Simulation summary

Bi₂La₃Se in Immm, keeping the La₃Bi₂Te lattice
functional: r2SCAN+SOC
density of states N(E) averaged over approximately EF ± 0.2 eV: 0.404 states/eV per atom

NbSe₂ (niobium(IV) selenide) in P6₃/mmc
functional: SCAN+rVV10
density of states N(E) averaged over approximately EF ± 0.4 eV: 0.599 states/eV per atom

Ru₃Ta₂Sc in P4/mmm
functional: PET-OMAD-S (machine-learned potential)
volume: 16 A^3/atom

ZnPt₂Y in P4/mmm
functional: HSE06
remark: without LO-TO splitting
highest Γ-point phonon frequency: 208 cm-1

Ge₄Si₃C in Pm, (100) plane strained biaxially by -3.6%
functional: HSE12
density of states N(E) averaged over approximately EF ± 0.2 eV: 0.065 states/eV per atom
strain energy per atom: 36.22 meV atom⁻¹
average in-plane stress (tensile positive): -9.148 GPa

Al₂PtNi in P4/mmm, -0.8% uniaxial deformation along [001]
functional: SevenNet-l3i5 (machine-learned potential)
remark: doubtful: it relaxed to a cell whose proportions differ from the given one's by over 8%
lowest q = 0 optical phonon frequency ν_opt (minus sign if imaginary): 26.64 cm-1

K2TlPO4 in Imm2
functional: evGW@r2SCAN
computed min. direct gap: 6.494 eV

LaAu in Cmcm
functional: r2SCAN+rVV10
density of states N(E) averaged over approximately EF ± 0.2 eV: 0.668 states/eV per atom
average electron speed at the Fermi level: 4.778 10⁵ m/s

ScLuYb₆O₂ in Fm3̄m
functional: r2SCAN
volumetric mass density: 9.205 g/cm³
mean nearest-neighbour distance: 2.643 Å
a-axis length: 9.765 Å
average of the 2 shortest interatomic distances from the Yb site: 2.441 Å

GaInB₃P₅ in Cm
functional: PBEsol
volume: 15 A^3/atom

Pt₂Zr₃ in P3̄m1
functional: PET-MAD-S 1.6 (machine-learned potential)
remark: doubtful: it relaxed to a cell whose proportions differ from the given one's by over 8%
Hill shear modulus: 13.61 GPa
E_Hill: 39.55 GPa
elastic stiffness constant C11: 171.2 GPa
elastic stiffness constant C12: 137.7 GPa
elastic stiffness constant C13: 116.5 GPa
elastic stiffness constant C33: 188.7 GPa

PtMn₂W in P4/mmm, -0.8% uniaxial deformation along [110]
functional: WC
computed band-gap energy: 0.0 eV

ZnTe (zinc telluride) in P6₄22, (112̄0) plane strained biaxially by -2.4%
functional: r2SCAN
volume: 25 A^3/atom
lab value: unstrained ZnTe (F-43m): volume 28.22 Å³/atom (diffraction)

SnZrSe₂Te₂ in P3m1
functional: rVV10
elastic stiffness constant C33: 35.11 GPa
elastic stiffness constant C44: 5.77 GPa
VRH Poisson's ratio: 0.328

CuGePSe in R3m
functional: HSEsol
volume: 20 A^3/atom

InLaTe₂ in R3m
functional: PET-MAD-S 1.6 (machine-learned potential)
volume: 38 A^3/atom